Calculations on MgZnO2 in P-4m2 with SCAN yield a mean atomic volume of 11.7 Å3/atom. With DFT (PBE), we obtain for InGa3AlN5 in Cm, No. 8 (+1% uniaxial strain along [100]) a m_e* of 0.14 mₑ. Calculations on Be2GaN2Cl in P-6m2 with DFT (PBE) yield a formation energy of -0.42 eV atom⁻¹. With revPBE, we obtain for Sr2OsGeO6 in Fm-3m, No. 225 a formation energy of -1.70 eV atom⁻¹. With HSE06@PBE, we obtain for a 2D sheet of PtS2 (+2.4% biaxial strain in its plane) a calculated energy band gap of 2.37 eV. With DFT (PBEsol), we obtain for VWO4 in Cmmm, No. 65 (remark: not the ground state) an electronic density of states near the Fermi level (within about 0.2 eV) of 0.549 states/eV per atom and a spin polarization near the Fermi level of 16.35 %. Calculations on CdHgBr4 in P-4m2, No. 115 with PBE+D3 yield a mean atomic volume of 33.7 Å3/atom. With EAM (force field), we obtain for Co3Ag in Pmmm (+3% biaxial strain in the (001) plane) a mean atomic volume of 13.2 Å3/atom. With DFT (PBE), we obtain for BaSrZr2O6 in P4/mmm, No. 123 (-2.4% biaxial strain in the (110) plane, other dimensions held) a hole effective mass (harmonic mean over directions) of 1.237 mₑ and an average in-plane stress (tensile positive) of -9.794 GPa. With PBE+D3(BJ), we obtain for In5Sb4As in R3m, No. 160 a mean atomic volume of 34.0 Å3/atom. With DFT (PBEsol), we obtain for TaPt2Se4Te2 in C2/m, No. 12 an electronic density of states near the Fermi level (within about 0.2 eV) of 0.686 states/eV per atom. With LAK, we obtain for Sr2PbTiO6 in P4mm a hole effective mass (harmonic mean over directions) of 1.520 mₑ. Calculations on B2 TiPd with SCAN yield a mean atomic volume of 15.6 Å3/atom. In the lab, TiPd (Pm-3m) shows a volume of 16.08 Å³/atom (diffraction). Calculations on SnZnO2 in P-6m2, No. 187 (on the lattice of CuZnO2) with DFT (PBE) yield an electronic density of states near the Fermi level (within about 0.2 eV) of 0.211 states/eV per atom and an avg. Fermi velocity v_F of 5.226 10⁵ m/s. Calculations on Sn3S2Se in P-3m1, No. 164 with DFT (r2SCAN) yield a density of 5.439 g/cc, a nearest-neighbor distance averaged over all atoms of 2.927 Å, a lattice parameter a of 4.159 Å, a c-axis length of 10.18 Å and an average distance from the Sn site to its 6 nearest neighbors of 2.940 Å. Calculations on Sc3NiC4 in Immm with DFT (LDA) yield a calculated energy band gap of 0.00 eV. In experiments on it, the band gap is 0 eV (a metal, no gap).